Within AM05, OsO2 (space group P42/mnm) is found to have a m$_{spin}$(Os) of 0.00 μB.
hexagonal YAlO$_{3}$ was studied in PBE0, where its theoretical smallest valence-to-conduction band separation at the same k-point equals 6.46 eV.
Within RPBE, galena (PbS) (remark: negative for an imaginary frequency, so the structure is unstable in this method) is found to have a zone-centre transverse optical phonon frequency of -26.7 cm-1. In the lab, it shows a zone-centre TO phonon of 67 cm⁻¹ (NaCl type, 77 K).
Within LDA, zero-dimensional perovskite Cs$_{4}$PbBr$_{6}$ (space group R-3c, rhombohedral) is found to have a lattice parameter a of 13.218 angstrom and a c-axis length of 16.797 angstrom. When it is measured, a = 13.695, c = 17.303 Å (single crystal, single-crystal X-ray diffraction).
Within AM05, B1 AgCl is found to have a modulus of elasticity in shear (isotropic) of 7.29 GPa, an E (polycrystalline average) of 20.9 GPa, a Poisson coefficient ν in the isotropic approximation of 0.431, an elastic constant C$_{11}$ of 64.7 GPa, an elastic constant C$_{12}$ of 42.8 GPa and an elastic constant C$_{13}$ of 42.8 GPa. When it is measured, the shear modulus is 8.1 GPa (rock salt, 300 K, Hill average of single-crystal constants, ultrasonic pulse), the Young's modulus is 20 GPa, the Poisson's ratio is 0.415 (rock salt, 293 K, Hill average of single-crystal constants, ultrasonic pulse), the C11 is 60 GPa (single crystal, 298 K) and the C12 is 36.2 GPa (NaCl type, single crystal, 298 K).
Within RPBE, pyrite-type PtSb$_{2}$ is found to have a theoretical band gap of 0.00 eV. In experiments on PtSb2 (Pa-3), the band gap is 0.11 eV (10 K).
triclinic CuWO4 (space group P-1) was studied in PBEsol, at 300 K with vibrations, on the crystal relaxed again in that, where its volume equals 11.2 Å³ per atom. In the lab, it shows a volume of 11.10 Å³/atom (diffraction).
β-PbO$_{2}$ was studied in revTPSS, where its volume equals 14.4 Å³ per atom. As measured, it has a volume of 13.88 Å³/atom (diffraction).
fcc Ir (space group Fm-3m) was studied in r2SCAN+D3, where its modulus of elasticity in shear (isotropic) equals 248 GPa, its E (polycrystalline average) equals 614 GPa, its Poisson coefficient ν in the isotropic approximation equals 0.239, its elastic constant C$_{11}$ equals 655 GPa, its elastic constant C$_{12}$ equals 260 GPa and its elastic constant C$_{13}$ equals 260 GPa. As measured, it has a shear modulus of 209 GPa (fcc), a Young's modulus of 530 GPa (fcc, approximate), a Poisson's ratio of 0.26 (fcc, 298 K, annealed), a C11 of 590 GPa (fcc) and a C12 of 242 GPa (single crystal, 300 K).
Within r2SCANh, β′-MgAg is found to have a lattice parameter a of 3.304 angstrom. When MgAg (Pm-3m) is measured, a = 3.31 Å (β, cP2).
cubic spinel CdCr$_{2}$O$_{4}$ was studied in HSE06, where its theoretical band gap equals 3.95 eV.
Within r2SCAN+rVV10, hexagonal ThSi$_{2}$ (space group P6/mmm, hexagonal) is found to have a cohesion energy of 5.98 eV per atom.
orthorhombic CsBi$_{3}$Se$_{5}$ (space group Pnma, orthorhombic) was studied in LAK, where its theoretical band gap equals 1.47 eV.
Within r2SCAN, HgIn2Te4 (space group I-42m) (on the r2SCAN+D4 structure) (remark: of the electrons alone, at long wavelengths) is found to have a n of 3.12 and a birefringence δ of 0.0260.
Within PBE, α-Cd3P2 (space group P42/nmc) is found to have a heat of formation of -0.08 eV per atom. Experiment gives it a formation enthalpy of -27.4 kcal/mol (298 K).
orthorhombic SiS$_{2}$ was studied in B3LYP (remark: it relaxed far from the starting structure), where its volume equals 75.8 Å³ per atom. Measurements on it find a volume of 24.96 Å³/atom (diffraction).